| formula | space group | case | lab value | theory | remark | result |
|---|---|---|---|---|---|---|
| zinc-blende ZnO | - | - | ZnO (P63mc): highest zone-centre phonon 552 cm⁻¹ (the silent B1 mode, at 10 K, by inelastic neutron scattering, on a single crystal) | r2SCAN | without LO-TO splitting | highest-frequency Γ mode without LO–TO splitting 390 cm^-1 |
| ordered Hg0.5Cd0.5C2N2S2 | I-4 | under uniaxial strain of +1.5% in the [100] direction | - | PBEsol | - | ε_s 6 |
| Al4Ta | R-3m | - | - | MS1 | - | D(E) averaged from about 0.2 eV below to about 0.2 eV above E_F 0.463 states/eV per atom |
| ordered LaNiGe0.5Si0.5 | P-6m2 | - | - | HSE06 | without LO-TO splitting | highest-frequency Γ mode without LO–TO splitting 291 cm^-1 |
| Al2GaPSb2 | P3m1 | biaxially strained by +3.6% in the (0001) plane, cell otherwise fixed | - | r2SCAN | - | ⟨d_NN⟩ 2.570 angstrom; minimum first-shell distance around Al 2.379 angstrom; largest Al–ligand distance in the first coordination shell 2.699 angstrom |
| CuAgF6 | R-3 | biaxially strained by +2.4% in the (11-20) plane | - | r2SCAN | without LO-TO splitting | highest-frequency Γ mode without LO–TO splitting 510 cm^-1 |
| Ni2CoPt6Cd3 | C2/m | - | - | r2SCAN | - | E_f -0.2 eV/atom |
| gallium antimonate | C2221 | at the lattice parameters of GaAsO4 | - | r2SCAN | - | calculated energy band gap 2.7 eV |
| InPd3Pt4 | I4/mmm | - | - | HSE06 | without LO-TO splitting | highest-frequency Γ mode without LO–TO splitting 206 cm^-1 |
| silver thioaluminate | P3m1 | - | AgAlS2 (I-42d): band gap 3.13 eV (single crystal, room-temperature gap) | HSE06 | - | calculated minimum direct band gap 2.959 eV |
| InGa3TeSe3 | Cm | - | - | rVV10 | - | E_f -0.4 eV/atom |
| tripotassium orthovanadate | I-42m | biaxially strained by -1% in the (001) plane | - | LC-ωPBE | - | calculated energy band gap 10.6 eV |